Within PET-OMat-S (machine-learned potential), V15Fe (space group Cmmm) is found to have a mean atomic volume of 13 Å^3/atom.
stannite copper cadmium germanium selenide (+2% biaxial strain in the (001) plane) was studied in PET-OMat-S (machine-learned potential), where its mean atomic volume equals 24 Å^3/atom.
Mg6TeSe5 (space group C2/m) was studied in r²SCAN, where its mean atomic volume equals 21 Å^3/atom.
Within r2SCAN+rVV10, Ge3Bi2Te6 (space group R3m) (+1.5% uniaxial strain along [11-20]) is found to have a mean atomic volume of 31 Å^3/atom. In experiments on unstrained Ge3Bi2Te6 (R3m), the volume is 28.37 Å³/atom (diffraction).
In2AlPAs2 (space group Pm) was studied in MACE-MPA-0 (machine-learned potential), where its mean atomic volume equals 26 Å^3/atom.
Within SevenNet-l3i5 (machine-learned potential), Cr2W5 (space group C2/m) (+1.2% biaxial strain in the (010) plane) is found to have a mean atomic volume of 15 Å^3/atom.
UCuAs2 (space group P4/nmm) (+1.5% biaxial strain in the (001) plane) was studied in GGA-PBEsol, where its mean atomic volume equals 18 Å^3/atom.
Within r²SCAN, Ba2MnNbO6 (space group Fm-3m) (spins alternating (111) planes) is found to have a mean atomic volume of 13 Å^3/atom.